Calculated properties

We ran PET-OMat-S (machine-learned potential) on rhombohedral Ga₂Al₃P₃As₂ (R3m) and found that its average volume per atom is 21.9 Å³ per atom.
We ran GFN1-xTB (tight binding) on 4H-silicon carbide (P6₃mc) ([0001] axis strained uniaxially by -0.5%) and found that its average volume per atom is 11.3 Å³ per atom. When unstrained SiC (51-layer polytype, R3m) is measured, the volume is 10.34 Å³/atom (diffraction).